Calculated properties

| formula | symmetry | system | functional | result | experimental value |
|---|---|---|---|---|---|
| ordered ScOI0.25Br0.75 | Cm | - | r2SCAN+D3(BJ)-ATM | mean atomic volume 21 Å3/atom | - |
| CoCu3Pt2 | Cmcm | - | DFT-PBEsol | incompressibility 209 GPa | - |
| ordered Hf0.5Zr0.5O2 | Cmmm | - | DFT (r2SCAN) | longest Hf–X distance (X = first-shell neighbor) 2.088 angstrom | - |
| orthorhombic PtSi | Pnma | - | hybrid DFT (HSE06) | mean atomic volume 15 Å3/atom | volume = 14.95 Å³/atom (diffraction) |
| LaOSn | P4/nmm | - | DFT-PBEsol | E_f -2.2 eV per atom | - |
| ordered V5In0.5Ga0.5 | C2/m | -1% isotropic strain within the (100) plane | DFT (r2SCAN) | length of lattice vector a 8.791 angstrom; unit cell dimension b 6.133 angstrom; cell length c 6.493 angstrom; ρ_calc 6.959 g/cm^3; mean nearest-neighbour (NN) spacing 2.487 angstrom; smallest first-neighbour distance of gallium 2.680 angstrom | - |
| CaIn6MgSc4 | C2/m | - | HISS | near-Fermi-level density of states (DOS, window half-width ≈ 0.4 eV) 0.488 states/eV per atom; frequency of the highest optical mode at Γ in the computed cell 253.3 cm⁻¹; mixing energy relative to MgSc2In3 and CaSc2In3 in the Cmmm structure 14.49 meV per atom | - |
| ordered ZnSe0.6Te0.4 | R3m | - | Stillinger-Weber (force field) | mean atomic volume 25 Å3/atom | - |
| Se3Y2 | C2/c | - | DFT (r2SCAN) | length of lattice vector a 7.191 angstrom; unit cell dimension b 12.13 angstrom; cell length c 7.051 angstrom; ρ_calc 4.759 g/cm^3; mean nearest-neighbour (NN) spacing 2.828 angstrom; angle between the a and c axes of the conventional cell 109.7 ° | Se3Y2 (Fddd): density = 5.13 g/cm³ |
| chalcopyrite MgP2Si | - | at 0.5 GPa | DFT (r2SCAN) | length of lattice vector a 5.705 angstrom; cell length c 10.15 angstrom; ρ_calc 2.299 g/cm^3; mean nearest-neighbour (NN) spacing 2.318 angstrom; smallest first-neighbour distance of magnesium 2.536 angstrom; longest Mg–X distance (X = first-shell neighbor) 2.536 angstrom | MgP2Si (I-42d) at ambient pressure: a = 5.72, c = 10.11 Å; MgP2Si (chalcopyrite, I-42d) at ambient pressure: density = 2.296 g/cm³ (X-ray) |
| CIn2Sc2 | R-3m | - | DFT (r2SCAN) | near-Fermi-level density of states (DOS, window half-width ≈ 0.2 eV) 0.449 states/eV per atom; direction-averaged ω_p 4.634 eV; Drude ħω_p (ab-plane component) 5.591 eV; c-axis Drude plasma frequency 1.384 eV; product of resistivity and electron mean free path, averaged over directions 18.33 10⁻¹⁶ Ω m²; basal-plane ρλ 12.92 10⁻¹⁶ Ω m² | - |
| ordered In0.25Al0.5Ga0.25P0.75As0.25 | Amm2 | - | hybrid DFT (HSE06) | mean Al–neighbor distance (4 nearest neighbors) 2.403 angstrom | - |
| AuNi2Pt3 | P4/mmm | - | AM05 | E_f 0.0 eV per atom | - |
| delafossite AlCuO2 | R-3m | - | MACE-MPA-0 (machine-learned potential) | mean atomic volume 10 Å3/atom | volume = 10.04 Å³/atom (diffraction) |
| C2LiO2 | C2/m | - | DFT-PBEsol | E_f -1.1 eV per atom | - |
| AsHf2SiTe2 | P-4m2 | - | r2SCAN+D3(BJ) | computed bandgap 0.0 eV | - |